CuC8H16S4Br (I4): theory against experiment

Volume
- measured: 10.49 Å³/atom (150 K, diffraction)
- calculated, r2SCAN+rVV10: 10.12 Å³/atom